Computed values

BaSbY [No. 129], lattice fixed to that of BaCaSb by HSE06 => calculated band gap 0.00 eV
BeZnTe2 [Pmn21] by MS0 => calculated band gap 2.24 eV
Au4Si [No. 229] by r²SCAN => calculated band gap 0.00 eV
Mo2Ru [No. 139], lattice fixed to that of Ta2Ru by HSEsol => calculated band gap 0.00 eV
AlLaTe2 [No. 6], -3.6% [001] uniaxial strain, lateral dimensions fixed by GW (G₀W₀@r²SCAN) => calculated band gap 0.68 eV
AgBr2ClPb [No. 6] by HSE06 => calculated band gap 3.77 eV
S2SeY2 [No. 15] by DD-PBE0 => calculated band gap 2.50 eV
Al3AsP2 [No. 44], at 2 GPa by HSE06 => calculated band gap 2.12 eV
AgAl3Y4 [No. 47], lattice fixed to that of Sc4AgAl3 by SOGGA => calculated band gap 0.00 eV
GaSnTi4 [No. 187], -3% (11-20) biaxial strain by HSE06 => calculated band gap 0.00 eV
CdI6Pb2 [No. 162], (0001) in-plane biaxial strain of -2.25%, no out-of-plane cell relaxation by HSE06+D3 => calculated band gap 3.09 eV
S2Zr [No. 186], lattice fixed to that of SnS2 by HSE06+D3(BJ) => calculated band gap 1.81 eV [measured: unstrained S2Zr (1T octahedral layered, P-3m1): band gap 1.68 eV]
orthorhombic PW, (001) in-plane biaxial strain of +4.5%, no out-of-plane cell relaxation by HSE06 => calculated band gap 0.00 eV [measured: unstrained PW (B31, Pnma): band gap 0 eV (a metal, no gap)]
GaPS2Se2 [No. 1] by HSE06 => calculated band gap 2.85 eV
AgS2Y [No. 164], lattice fixed to that of YAgSe2 by GGA-PBEsol => calculated band gap 1.57 eV
AgIO2Sr2 [No. 166] by HSE06 => calculated band gap 3.80 eV
GeSi [No. 194] by MS2 => calculated band gap 0.00 eV [measured: Si0.5Ge0.5 (alloy, amorphous): optical gap 1.43 eV (film, hydrogenated a-Si,Ge:H, about 50 at.% Ge, magnetron sputtered, Tauc plot)]
Pb2HfO4 [P42/mbc], on the lattice of Sn2HfO4 by r²SCAN+rVV10 => calculated band gap 2.40 eV
MgCu2Zn [Cmmm], on the lattice of MgPd2Zn by r²SCAN => calculated band gap 0.00 eV
Al2As6Ga3In [No. 25], lattice fixed to that of InGa3Al2P6 by HSE06 => calculated band gap 1.66 eV
BaCaLaNbO6 [No. 82] by r²SCAN+D3(BJ)-ATM => calculated band gap 4.00 eV
AlBN2 [No. 115], -1% (001) biaxial strain by HSE06 => calculated band gap 3.84 eV
Ge2PdRuSr [No. 22] by r²SCAN => calculated band gap 0.00 eV
AgAsCaO4 [No. 63] by HSE06 => calculated band gap 3.11 eV